{"compound": "Al1 C1 Ti3", "space_group": "#221", "observed": "a = 4.16 Å (perovskite)", "method": "r²SCAN", "a [Å]": 4.170, "mass per unit volume [g cm⁻³]": 4.180, "avg. NN distance r_NN [Å]": 2.258}
{"compound": "V6Pd16Ge7", "space_group": "I-42m", "method": "PBE", "total magnetic moment per atom [μB per atom]": 0.0}
{"compound": "As1 Bi1 Ga2", "space_group": "#115", "method": "r2SCAN+D3(BJ)", "remark": "doubtful: it includes the strain energy of another functional's geometry", "E_f [eV/atom]": -0.2}
{"compound": "Ge2 Hf1 V1", "space_group": "#166", "method": "PET-OMat-S (machine-learned potential)", "remark": "without LO-TO splitting", "highest optical phonon frequency at Γ [cm-1]": 265}
{"compound": "Ge5 N8 Sn1", "space_group": "#166", "system": "at 8 GPa", "method": "LDA", "a [Å]": 5.807, "unit-cell edge length c [Å]": 14.34, "mass per unit volume [g cm⁻³]": 7.063, "avg. NN distance r_NN [Å]": 1.911, "shortest Sn nearest-neighbour distance [Å]": 2.071, "maximum distance from Sn to its first-shell neighbors [Å]": 2.071}
{"compound": "Mo1 S3 Se1 W1", "space_group": "#8", "system": "under biaxial strain of +1.5% in the (100) plane, other dimensions fixed", "method": "r2SCAN+D3(BJ)", "computed E_g (direct) [eV]": 1.561}
{"compound": "AgFeTiO4", "space_group": "Imma", "method": "PBE+U", "mean atomic volume [Å³ per atom]": 12}
{"compound": "Hg2 Sn1", "space_group": "#225", "method": "PET-OMat-S (machine-learned potential)", "remark": "without LO-TO splitting", "highest optical phonon frequency at Γ [cm-1]": 72}
{"compound": "Al1 Cu1 Ti2", "space_group": "#47", "method": "PBE", "mean atomic volume [Å³ per atom]": 15}
{"compound": "La1 Na1 O6 Ru2", "space_group": "#44", "method": "r²SCAN", "total magnetic moment per atom [μB per atom]": 0.4}
{"compound": "Ga6P5As", "space_group": "Cm", "method": "PBEsol", "mean atomic volume [Å³ per atom]": 21}
{"compound": "Al4 In1 N5", "space_group": "#166", "method": "PBEsol", "mass per unit volume [g cm⁻³]": 5.326, "avg. NN distance r_NN [Å]": 2.067, "a [Å]": 2.946, "unit-cell edge length c [Å]": 36.44, "average distance from the Al site to its 6 nearest neighbors [Å]": 2.053}
{"compound": "CuPt-ordered GaAlAs2", "system": "[0001] axis strained uniaxially by -0.75%", "method": "GFN1-xTB (tight binding)", "energy difference ΔE with respect to the unstrained lattice [meV atom⁻¹]": 0.370, "uniaxial normal stress (compression negative) [GPa]": -0.702}
{"compound": "dichromium tritelluride (Cr2Te3)", "space_group": "#163", "observed": "net moment 0.8 μB/atom (from magnetisation measurements)", "method": "HSEsol", "total magnetic moment per atom [μB per atom]": 1.2}
{"compound": "Ag1 La1 Se1 Te1", "space_group": "#14", "method": "PBEsol+D3(BJ)", "minimum optical phonon frequency ω_min at the Γ point (imaginary modes negative) [cm-1]": 48.42}
{"compound": "orthorhombic indium(II) sulfide", "system": "sheared by +1.5% between the [100] and [001] axes", "method": "SevenNet-0 (machine-learned potential)", "remark": "doubtful: it relaxed to a cell whose proportions differ from the given one's by over 8%", "minimum optical phonon frequency ω_min at the Γ point (imaginary modes negative) [cm-1]": 27.94}
{"compound": "Ge2 Ru1 Sc1", "space_group": "#225", "method": "SevenNet-0 (machine-learned potential)", "remark": "without LO-TO splitting", "highest optical phonon frequency at Γ [cm-1]": 195}
{"compound": "YLuTa2O8", "space_group": "P2", "system": "-2.4% biaxial strain in the (010) plane", "method": "r²SCAN", "maximum distance from Ta to its first-shell neighbors [Å]": 2.191, "out-of-plane strain normal to (010) [%]": 2.531}
{"compound": "rock salt vanadium(III) nitride", "method": "PBEsol", "electronic density of states near the Fermi level (within about 0.2 eV) [states/eV per atom]": 0.853, "average Fermi velocity [10⁵ m/s]": 4.432}
{"compound": "Ba2FeNbO6", "space_group": "P4/mmm", "system": "spins alternating (100) planes", "method": "r²SCAN", "electronic density of states near the Fermi level (within about 0.4 eV) [states/eV per atom]": 0.061, "largest local magnetic moment (spin contribution) [Bohr magnetons]": 4.034}
{"compound": "MgSeO4", "space_group": "Cmcm", "system": "+1.5% biaxial strain in the (001) plane", "method": "LDA", "computed VBM–CBM gap [eV]": 2.7}
{"compound": "Cu1 Mg1 S1 Se1", "space_group": "#156", "method": "MACE-MPA-0 (machine-learned potential)", "Voigt–Reuss–Hill shear modulus [GPa]": 10.59, "Young's modulus E in the Hill approximation [GPa]": 29.81, "elastic stiffness constant C11 [GPa]": 74.21, "elastic stiffness constant C12 [GPa]": 51.16, "elastic stiffness constant C13 [GPa]": 40.27, "elastic stiffness constant C33 [GPa]": 75.10}
{"compound": "paraelectric lithium metatantalate", "system": "+4.5% (0001) biaxial strain", "observed": "unstrained LiTaO3 (R3c): volume 10.57 Å³/atom (293 K, diffraction)", "method": "r²SCAN", "mean atomic volume [Å³ per atom]": 11}
{"compound": "Al4 P1 Sb3", "space_group": "#25", "system": "+2% (001) biaxial strain", "method": "PBEsol", "mean atomic volume [Å³ per atom]": 27}